DFT results

Q: What does HSE06 give for cubic SrTiO3 (Pm-3m, No. 221) (-1% biaxial strain in the (001) plane)?
A: The calculated direct band gap is 3.689 eV.
Experiment gives unstrained SrTiO3 (cubic perovskite, Pm-3m) a smallest direct gap of 3.75 eV.

Task: estimate the r2SCAN0 result for zinc-blende ZnS.
Answer: calculated electronic band gap 4.46 eV
Measurements on it find a band gap of 3.8 eV (cubic, single crystal).

Q: What does PET-OMat-S (machine-learned potential) give for S5 V2 (I4/mmm, No. 139)?
A: The ΔHf is -0.32 eV/atom.

Task: estimate the HSE06 result for Mo1 O4 W1 (P-6m2, No. 187) (+1% uniaxial strain along [1-100]).
Answer: calculated direct band gap 1.991 eV

Q: What does r²SCAN give for P2 Zn3 (Pn-3m, No. 224) (at 4 GPa)?
A: The DOS within ~0.2 eV of EF is 0.083 states/eV per atom.

Q: What does PET-OMat-S (machine-learned potential) give for P2TeO8 (Pnnm) (remark: without LO-TO splitting)?
A: The top zone-centre optical mode is 1290 cm⁻¹.

Q: What does PBE give for Al1 Cu1 In1 O4 (R3m, No. 160)?
A: The volume per atom is 11.5 Å^3/atom.

Q: What does GW (G0W0 from PBEsol) give for Mo1 S1 Te1 (Cm, No. 8)?
A: The calculated electronic band gap is 0.99 eV.

Task: estimate the PBE result for Co1 K1 O4 (I41/a, No. 88) (on the lattice of KRuO4) (remark: doubtful).
Answer: highest spin magnetic moment among all atomic sites 0.886 μ_B

Task: estimate the PBE+U result for Ag2 Hf3 La2 O10 (I4/mmm, No. 139) (on the lattice of La2Ag2Ti3O10).
Answer: effective mass of electrons 0.63 m_0

Q: What does PBEsol give for Ca1 O9 Pb2 Ta3 (P4/mmm, No. 123) (+1% biaxial strain in the (001) plane)?
A: The out-of-plane strain normal to (001) is -0.523 %.

Task: estimate the PET-OMAD-S (machine-learned potential) result for Ag5 In1 Sn2 (Pmm2, No. 25) (at 4 GPa).
Answer: volume per atom 18.4 Å^3/atom

Task: estimate the PBE result for AgBiAsI (Pm) (at 1.5 GPa).
Answer: lattice parameter a 4.196 Å, cell length b 4.179 Å, unit-cell parameter c 12.87 Å, density ρ 7.738 g/cm³, mean NN distance 2.844 Å and mean distance between the As site and its first-shell neighbors 2.815 Å

Q: What does PBEsol+U give for Ba1 O6 Sr1 Ti2 (P4/mmm, No. 123)?
A: The calculated direct band gap is 2.516 eV.
In experiments on Ba1 O6 Sr1 Ti2 (alloy, Pm-3m), the smallest direct gap is 3.96 eV (film, optical transmittance).

Q: What does PBEsol give for Heusler LiAg2Sn?
A: The elastic stiffness constant C44 is 47.28 GPa and the Poisson's ratio from the Hill-averaged bulk and shear moduli is 0.371.

Q: What does PET-OMat-S (machine-learned potential) give for Ga3 In1 O6 (Cm, No. 8) (-2% uniaxial strain along [001])?
A: The volume per atom is 11.8 Å^3/atom.